Calculated properties

Formula	Space group	System	Method	Remark	low-frequency dielectric constant	experimental value
pseudowollastonite-type strontium metasilicate	-	-	r2SCAN	-	7	static permittivity 7 (approximate value)
ordered ZnSe₀.₂₅S₀.₅Te₀.₂₅	#82	biaxially strained by +2% in the (100) plane	r2SCAN	-	10	-
post-perovskite magnesium metagermanate	-	biaxially strained by +0.5% in the (100) plane	r2SCAN	-	23	unstrained MgGeO3 (Pbca): static permittivity 6.8 (polycrystal, microwave dielectric measurement)
Cd₂InO₈Sc₃	#166	-3.6% (0001) biaxial strain, out-of-plane dimension fixed	r²SCAN+D3(BJ)	-	12	-
ordered Mg₀.₆Zn₀.₄S₀.₆Se₀.₄	#160	-2.25% strain along [11̄00], no Poisson relaxation	PBEsol	-	8	-
orthorhombic BaSi2	Pnma	+1.5% uniaxial strain along [001]	r2SCAN	doubtful	17	-
ordered Mg₀.₅Cd₀.₂₅Zn₀.₂₅O	#8	biaxially strained by -0.5% in the (001) plane	PBEsol	-	8	-
CFSr	#12	-	PBEsol	-	8	-
ordered Cs₃TeSe₀.₅S₀.₅	#143	-	PBEsol	-	8	-
Sr3CaO4	P-43m	-	PBEsol	-	7	-
Mg2STe	R3m	-	r2SCAN	-	7	-
IrLiTe₂	#166	-	r²SCAN+D3(BJ)	doubtful	35	-
BaAg2TiF8	P2/m	+1.5% biaxial strain in the (100) plane, other dimensions held	r2SCAN	-	11	-
BaIO₆Rh	#149	-	PBEsol	-	11	-
F₆InSb	#12	applied [100]–[010] shear of +1.5%	r2SCAN	-	10	-
AgAl₃As₂Se₂	#115	-	PBEsol	doubtful	10	-